[PET-OMAD-S (machine-learned potential)] cadmium germanium phosphide chalcopyrite: incompressibility = 72 GPa
[GGA-PBEsol] TiTaCu2 (P4/mmm): incompressibility = 175 GPa
[PET-OMAD-S (machine-learned potential)] SrZnSbF (P4/nmm): incompressibility = 48 GPa
[GGA-PBEsol] TaW2 (I4/mmm): incompressibility = 285 GPa
[GGA-PBEsol] Li2PtGa (F-43m): incompressibility = 93 GPa
[PET-OMat-S (machine-learned potential)] MgCu2 (P6/mmm), at the lattice parameters of LaCu2: incompressibility = 19 GPa; vs observed: unstrained MgCu2 (phase not stated): bulk modulus = 89.5 GPa (single crystal, 80 K, adiabatic, from single-crystal elastic constants)
[GGA-PBEsol] HfPd2Ga (Fm-3m): incompressibility = 175 GPa
[PET-OMAD-S (machine-learned potential)] PtAl4 (I4/mmm): incompressibility = 101 GPa
[GGA-PBEsol] rock salt calcium selenide (Fm-3m): incompressibility = 52 GPa; vs observed: bulk modulus = 51 GPa (equation of state)
[GGA-PBEsol] SrHg (Pm-3m): incompressibility = 34 GPa
[GGA-PBE] oldhamite (calcium sulphide): incompressibility = 57 GPa; vs observed: bulk modulus = 56.7 GPa (oldhamite, XRD under pressure)
[PET-OMat-S (machine-learned potential)] rhombohedral sodium azide: incompressibility = 24 GPa; vs observed: NaN3 (C2/m): bulk modulus = 17.56 GPa (equation of state)
[GGA-PBEsol] Pb4SeS3 (Pm-3m): incompressibility = 58 GPa
[GGA-PBEsol] PdZnF6 (R-3): incompressibility = 39 GPa
[GGA-PBEsol] hexagonal vanadium diboride: incompressibility = 300 GPa; vs observed: bulk modulus = 262 GPa (high-pressure X-ray diffraction)
[GGA-PBEsol] perovskite Ti3AlC: incompressibility = 163 GPa; vs observed: bulk modulus = 140.4 GPa (powder)
[PET-OMAD-S (machine-learned potential)] InB2N3 (P3m1): incompressibility = 224 GPa
[PET-OMAD-S (machine-learned potential)] A-type yttria (P-3m1): incompressibility = 147 GPa; vs observed: Y2O3 (C-type cubic bixbyite, Ia-3): bulk modulus = 147 GPa (powder, high-pressure XRD)
[GGA-PBEsol] cooperite (platinum monosulfide), 12 GPa: incompressibility = 199 GPa
[GGA-PBEsol] Na2HgO2 (I4/mmm): incompressibility = 47 GPa
[GGA-PBEsol] MgCuO2 (P-4m2): incompressibility = 124 GPa
[GGA-PBEsol] A15 Ta3Sb: incompressibility = 204 GPa
[r²SCAN] face-centered cubic lithium metal: incompressibility = 13 GPa; vs observed: Li (bcc, Im-3m): bulk modulus = 11.6 GPa (298 K)
[GGA-PBE] Li8Se3S (Pm-3m): incompressibility = 35 GPa